* GeBiSbTe4 [R-3m], at 2 GPa: DFT-LDA mean atomic volume 29.2 Å^3/atom
* AlP [P-6m2]: DFT (PBE) mean atomic volume 16.9 Å^3/atom
* CuZr [Pm-3m], -0.5% uniaxial strain along [110]: DFT (PBEsol) density of electronic states g(E) within roughly 0.2 eV on either side of the Fermi level 1.341 states/eV per atom, mean magnitude of the group velocity on the Fermi surface 3.066 10⁵ m/s, strain energy 0.020 meV/atom, stress along the uniaxial loading direction (positive for tension) -0.254 GPa
* Li2 O1 [Pn-3m]: HSE06 hybrid DFT calculated lowest direct bandgap 4.760 eV
* In3 Ni3 Sn2 [Pm]: PET-OMat-S (machine-learned potential) lowest Γ-point phonon frequency excluding acoustic modes (imaginary reported as negative) 53.38 cm-1
* alpha-PbF2: r2SCAN meta-GGA static dielectric constant κ 39.9; vs experiment: PbF2 (phase not stated): static permittivity 26.3 (298 K)
* Hf3 O8 Sn1 [P3m1]: SCAN directional harmonic mean hole mass ⟨1/m_h*⟩⁻¹ 1.742 m0
* CaNaO2 [P4/mmm]: DFT (PBEsol) mean atomic volume 13.3 Å^3/atom
* S4 Si1 Zr1 [R-3m]: r2SCAN meta-GGA density of electronic states g(E) within roughly 0.2 eV on either side of the Fermi level 0.461 states/eV per atom
* Al2 Mn1 O6 Ti1 [R3]: PET-OMat-S (machine-learned potential) (remark: without LO-TO splitting) highest-frequency Γ mode without LO–TO splitting 729 cm-1
* O4 Rh1 Sr2 [I4/mmm]: DFT (PBE) density of electronic states g(E) within roughly 0.2 eV on either side of the Fermi level 0.500 states/eV per atom, spin polarization around the Fermi energy -24.99 %, maximum site-projected spin moment 0.475 μ_B
* hexagonal La2O3 [P-3m1], +1% uniaxial strain along [0001]: PBE+D3(BJ) strain energy 0.463 meV/atom, stress along the uniaxial loading direction (positive for tension) 0.920 GPa
* Ni7 Si4 [P-6m2], biaxially strained by +1% in the (0001) plane, cell otherwise fixed: DFT (PBEsol) avg. NN distance r_NN 2.301 Å, shortest Si–X distance (X in the first shell) 2.228 Å, largest Si–ligand distance in the first coordination shell 2.545 Å
* Al1 La2 O6 Sc1 [I4/m], +2% axial strain in the [100] direction: DFT (PBE) calculated lowest direct bandgap 3.520 eV
* C1 O1 Ti2 [R-3m], (11-20) in-plane biaxial strain of +2%: DFT (PBE) density of electronic states g(E) within roughly 0.2 eV on either side of the Fermi level 0.424 states/eV per atom, strain energy 11.26 meV/atom, avg. in-plane stress (+ = tension) 8.499 GPa
* Cu1 S3 Ta1 [Pnma]: MACE-MPA-0 (machine-learned potential) mean atomic volume 20.6 Å^3/atom; vs experiment: volume 19.80 Å³/atom (diffraction)
* Ca1 O6 Zn1 Zr2 [P4/mmm]: DFT (PBE) mean atomic volume 14.2 Å^3/atom
* Ge1 Sb2 Se2 Te2 [I-4m2]: r2SCAN meta-GGA mean atomic volume 29.5 Å^3/atom
* B1 N1 [P6_3/mmc]: PBE0@PBE calculated lowest direct bandgap 5.639 eV; vs experiment: B1 N1 (hexagonal (h-B1 N1), P63/mmc): smallest direct gap 6.45 eV (film, doped, 300 K, photocurrent excitation spectroscopy)
* Co3 Fe1 Ni3 Ru1 [P-4m2], +2% [100] uniaxial strain, lateral dimensions fixed: MACE-MPA-0 (machine-learned potential) strain energy 3.943 meV/atom, stress along the uniaxial loading direction (positive for tension) 5.445 GPa
* Mg2 O3 Zn1 [C2/m], (001) in-plane biaxial strain of -1%: DFT (PBEsol) largest Mg–ligand distance in the first coordination shell 2.117 Å, strain component in the direction normal to (001) 0.725 %
* HfTiSi4N8 [Pm]: r2SCAN+rVV10 directional harmonic mean hole mass ⟨1/m_h*⟩⁻¹ 1.294 m0
* CdZnTe2 [P3m1], +1.5% biaxial strain in the (0001) plane: DFT (PBE) mean atomic volume 33.5 Å^3/atom
* Fe1 H4 Mn1 O4 [P2/m]: rVV10 (remark: not the ground state) mean atomic volume 8.8 Å^3/atom
* Ba1 O6 Sr1 Zr2 [P4/mmm]: GLLB-SC calculated band-gap energy 6.22 eV
* Ba2 Fe1 Nb1 O6 [P4/mmm]: PET-OMat-S (machine-learned potential) (remark: not the ground state) lowest Γ-point phonon frequency excluding acoustic modes (imaginary reported as negative) -105.5 cm-1
* Ge1 O6 Si1 Zr1 [P2]: SevenNet-l3i5 (machine-learned potential) mean atomic volume 18.7 Å^3/atom
* Ti2SiGe [Pmmm], +3% biaxial strain in the (001) plane, other dimensions held: DFT (PBE) (remark: doubtful) strain energy 25.99 meV/atom
* Al1 O3 Sc1 [C2/m]: DFT (PBE) avg. NN distance at the Sc site (4 neighbors) 2.061 Å
* Ir1 Si2 V1 [Pmc2_1]: LDA+SOC (remark: doubtful: the average over energy may be far from the value at the Fermi level itself, and can even change the other way) density of electronic states g(E) within roughly 0.2 eV on either side of the Fermi level 0.527 states/eV per atom
* anatase (TiO2), (110) in-plane biaxial strain of -3%: RPBE mean atomic volume 11.6 Å^3/atom; vs experiment: unstrained TiO2 (I41/amd): volume 12.01 Å³/atom (diffraction)
* In7 P3 Sb4 [Imm2], +1% axial strain in the [100] direction: DFT (PBE) largest In–ligand distance in the first coordination shell 2.839 Å, avg. transverse strain ε_T -0.281 %